Simulation summary

Rh₄Pd₅ (space group I4/mmm) | PET-OMat-S (machine-learned potential) | lowest ω_opt(Γ) (< 0 if imaginary) 123.4 cm-1
MoWCo4Ni2 (space group Cmmm), -2.4% biaxial strain in the (010) plane | EAM (force field) (remark: doubtful: it relaxed to a cell whose proportions differ from the given one's by over 8%) | volume 11.9 A^3/atom
Li₃NiO₂ (space group P4₂/mnm) | r2SCAN | formation energy per atom -1.50 eV per atom
IrSnS₄ (space group P2/m) | r2SCAN+D3(BJ) | mean first-shell distance at the S site 2.454 angstrom
CF5NS2 (space group P-1), -1% biaxial strain in the (100) plane | HSE06+D3 (remark: doubtful) | electron band mass 4.87 m_e
Ta₆Nb₆PdPt₃ (space group R3) | r2SCAN | DOS within ~0.4 eV of EF 0.973 states/eV per atom
UPSe (space group P4/nmm) | r2SCAN | net magnetization 0.83 μB per atom [experiment: UPSe (I4/mmm): saturation moment per atom 0.3433 μB (5 K, spontaneous moment from easy-axis magnetisation)]
Ba2PdNiSb2 (space group P-6m2) | r2SCAN | DOS within ~0.2 eV of EF 0.669 states/eV per atom | spin polarisation in the vicinity of the Fermi level -39.18 % | maximum site-projected spin moment 0.384 μ_B
Y₂AgZn₄Ga₃ (space group P-4m2) | r2SCAN | D_calc 6.883 g/cc | average nearest-neighbor distance 2.597 angstrom | lattice constant a 4.130 angstrom | lattice parameter c 10.70 angstrom | Ag-site bond length averaged over the 4 nearest neighbours 2.559 angstrom
Mg4La4CdAg3In4 (space group P-43m) | PET-OMat-S (machine-learned potential) (remark: without LO-TO splitting) | maximum zone-center phonon frequency (no LO-TO splitting) 182 cm-1
MgCdHg2S4 (space group P3m1) | PBEsol0 | calculated minimum vertical band gap 1.649 eV
MnPd2Sb (space group Fm-3m), on the lattice of MnNi2Sb | PBEsol (remark: without LO-TO splitting) | maximum zone-center phonon frequency (no LO-TO splitting) 254 cm-1
MgGaAlS3Se (space group Cm) | r2SCAN | volume 22.9 A^3/atom
BaIr2In5 (space group Immm) | MACE-MPA-0 (machine-learned potential) | GH 25.32 GPa | VRH-averaged elastic modulus E 66.18 GPa | Hill-averaged Poisson ratio 0.307 | longitudinal sound velocity vl (polycrystalline) 3.168 km s⁻¹ | vt (polycrystal) 1.672 km s⁻¹ | Debye characteristic temperature from elastic data 190.1 K
MnI₂ (space group C2/m) | TPSSh | maximum site-projected spin moment 4.481 μ_B [experiment: MnI2 (trigonal, P-3m1): ordered moment 4.6 μB (for Mn, 1.3 K)]
Zr₂MnIn (space group P4/mmm), at 7.5 GPa | r2SCAN | volume 19.2 A^3/atom
Ti₂ZrGeO₈ (space group I-42m) | r2SCAN | formation energy per atom -3.05 eV per atom
K2TlPO4 (space group Imm2) | HSE06 | photon energy at which the absorption coefficient reaches 10 μm⁻¹ 5.356 eV | R(589 nm) 6.816 % | refractive index n (λ = 589 nm) 1.707 | Im(ñ) at 589 nm 0.000 | refractive index n (λ = 193 nm) 2.079 | Im(ñ) at 193 nm 0.451
corundum-type V₂O₃ | PBEsol (remark: doubtful) | volume 9.4 A^3/atom [experiment: volume 9.91 Å³/atom (diffraction)]
Zr₄Pt₂NiPd (space group Pm), -0.8% biaxial strain in the (001) plane | PBEsol+DMFT | maximum long-time d-shell magnetic moment in the paramagnetic phase 0.045 μ_B | largest instantaneous d-electron local moment 1.042 μ_B | quasiparticle mass enhancement 1.025
Li₂ReI₆ (space group P-31m) | rVV10 (remark: not the ground state) | volume 32.8 A^3/atom
K₂CuC₂O₆ (space group Fdd2), at 6 GPa | HLE16 | net magnetization 0.09 μB per atom
Zr3Ga5 (space group Pmmm), on the lattice of Ti3Ga5 | PBEsol | calculated band gap 0.00 eV
Li3NbS2Se2 (space group Cc) | HSE06 (remark: doubtful: a label or description may not fit the structure that was computed) | relative energy E_rel (reference: Cmm2 ordering) 0.925 meV/atom